First-principles data

We ran MACE-MPA-0 (machine-learned potential) on orthorhombic Sn2Ag5Pd (space group #25) and found that its Voigt–Reuss–Hill shear modulus is 19.60 GPa, its aggregate Young's modulus Y (VRH) is 53.89 GPa, its Poisson's ratio (Voigt–Reuss–Hill average) is 0.375, its polycrystalline longitudinal sound velocity is 3.178 km/s, its polycrystalline transverse sound velocity is 1.421 km/s and its Debye temperature from elastic constants is 179.2 K. When monoclinic Pt8GeSi7 (space group #6) is calculated with DFT-PBEsol (remark: doubtful: it includes the strain energy of another functional's geometry), the E_form is -0.7 eV/atom. When cubic Ag3PO4 is calculated with SevenNet-l3i5 (machine-learned potential), the cell volume per atom is 14 Å3/atom. In experiments on it, the volume is 13.68 Å³/atom (diffraction). We ran MACE-MPA-0 (machine-learned potential) on monoclinic PbGe2SiSe5 (space group #8) and found that its E_form is -0.2 eV/atom. When orthorhombic Pb3Si5 (space group #25) ((001) plane strained biaxially by -2%) is calculated with DFT-r2SCAN, the distance from Si to its farthest first-shell neighbor is 2.660 angstrom and the εzz (z normal to the (001) plane) is 2.589 %. When PbZnO2 (space group P4/nmm) (+3% biaxial strain in the (001) plane) is calculated with DFT (LDA) (remark: doubtful), the harmonic mean of the directional hole effective masses is 0.772 m_0. We ran DFT-PBE on tetragonal TiHfSr2O6 (space group #123) (at a pressure of 5 GPa) and found that its cell length a is 5.653 angstrom, its unit-cell parameter c is 4.030 angstrom, its ρ is 6.417 g cm⁻³, its mean distance to the closest neighbouring atom is 2.141 angstrom, its shortest Hf–neighbor distance in the first coordination shell is 2.015 angstrom and its distance from Hf to its farthest first-shell neighbor is 2.055 angstrom. We ran DFT-PBEsol on lonsdaleite-type Sn and found that its ρ is 5.695 g cm⁻³, its mean distance to the closest neighbouring atom is 2.819 angstrom, its cell length a is 4.600 angstrom, its unit-cell parameter c is 7.555 angstrom and its ⟨dNN⟩ (Sn site, 4-fold coordination) is 2.822 angstrom. Measurements on Sn (body-centred tetragonal, I41/amd) find a density of 7.28 g/cm³. When tetragonal Ti2LaNaO6 (space group #123) is calculated with DFT-r2SCAN, the calculated direct band gap is 2.642 eV. We ran DFT-PBE on cubic KCsTeCl6 (space group #216) ((111) plane strained biaxially by +3%) (remark: doubtful) and found that its average electron effective mass is 0.72 m_0. When a nanosheet of Fe2S2Se is calculated with DFT-PBE (remark: not the ground state; doubtful), the magnetization M is 0.4 Bohr magnetons per atom. We ran DFT-PBE on Ti2NbMo3 (space group Cmmm) and found that its calculated electronic band gap is 0.0 eV. We ran LDA (VWN) on AuZnGa (space group F-43m) and found that its calculated electronic band gap is 0.0 eV. When antiperovskite AlTi3N is calculated with DFT-r2SCAN, the cell volume per atom is 14 Å3/atom. When trigonal Pd2Ir2GeSi (space group #156) ((10-10) plane strained biaxially by +0.5%) is calculated with DFT-PBE, the unit-cell parameter c is 6.232 angstrom, the ρ is 12.67 g cm⁻³, the mean distance to the closest neighbouring atom is 2.478 angstrom, the shortest Ge–neighbor distance in the first coordination shell is 2.461 angstrom, the distance from Ge to its farthest first-shell neighbor is 2.569 angstrom and the εzz (z normal to the (10-10) plane) is -0.619 %. When monoclinic MnSiN2 (space group #8) is calculated with DFT-PBEsol, the largest atomic spin magnetic moment is 1.908 μB. We ran DFT-PBE on trigonal Al2InP3 (space group #156) (uniaxial [1-100] strain of +2%, laterally clamped) and found that its static relative permittivity is 12. When rhombohedral BiZnK4As (space group #160) is calculated with PET-OMAD-S (machine-learned potential), the lowest q = 0 optical phonon frequency ν_opt (minus sign if imaginary) is 20.54 1/cm. We ran DFT-PBE on orthorhombic Ag2O3 (space group #43) (uniaxially strained by +2.4% along [001]) and found that its average electron effective mass is 1.00 m_0. We ran DFT-PBE on orthorhombic Si3GeSn2 (space group #44) and found that its cell volume per atom is 26 Å3/atom. We ran DFT-PBEsol on galena (PbS) (starting from the halite prototype) (remark: doubtful) and found that its calculated electronic band gap is 0.2 eV. In experiments on it, the band gap is 0.41 eV (direct). When Heusler Ni2MnSn (space group Fm-3m) is calculated with PW91, the magnetization M is 1.0 Bohr magnetons per atom. When it is measured, the saturation moment per atom is 1.012 μB (saturation magnetisation). When orthorhombic Nb2TiZrSi4 (space group #25) is calculated with DFT-r2SCAN, the E_form is -0.4 eV/atom. We ran DFT-PBEsol on hexagonal delafossite CuYO2 (at a pressure of 6 GPa) (remark: doubtful) and found that its harmonic mean of the directional hole effective masses is 6.223 m_0. When monoclinic ScGaYN3 (space group #8) is calculated with DFT-PBEsol (remark: doubtful), the harmonic mean of the directional hole effective masses is 1.184 m_0. We ran DFT-r2SCAN on orthorhombic SnHf3O8 (space group #21) (lattice fixed to that of Hf3TiO8) and found that its calculated direct band gap is 5.201 eV. We ran DFT-PBEsol on orthorhombic SbB2N3 (space group #36) and found that its calculated electronic band gap is 0.0 eV. When trigonal Zn2SSe (space group #156) ((0001) plane strained biaxially by -2.4%) is calculated with DFT-PBEsol, the cell volume per atom is 20 Å3/atom. We ran DFT (LDA) on hexagonal SnMgSeTe (space group #187) (at a pressure of 1 GPa) and found that its D(E) averaged from about 0.2 eV below to about 0.2 eV above EF is 0.523 states/eV per atom. When In3As2Sb (space group P3m1) (-1.5% uniaxial strain along [11-20]) is calculated with DFT-PBEsol, the cell length a is 4.416 angstrom, the unit-cell parameter c is 10.84 angstrom, the ρ is 5.651 g cm⁻³, the mean distance to the closest neighbouring atom is 2.661 angstrom, the shortest Sb–neighbor distance in the first coordination shell is 2.757 angstrom and the distance from Sb to its farthest first-shell neighbor is 2.818 angstrom. We ran DFT-PBEsol on orthorhombic Ge3Si5 (space group #35) (uniaxial [010] strain of +1.6%, laterally clamped) and found that its E_strain is 2.741 meV/atom and its uniaxial stress (tension positive) is 2.592 GPa. We ran PET-OMat-S (machine-learned potential) on cubic perovskite SnPbO3 (space group #221) (at a pressure of 8 GPa) and found that its cell volume per atom is 13 Å3/atom. Experiment gives SnPbO3 (Fd-3m) at ambient pressure a volume of 15.39 Å³/atom (diffraction).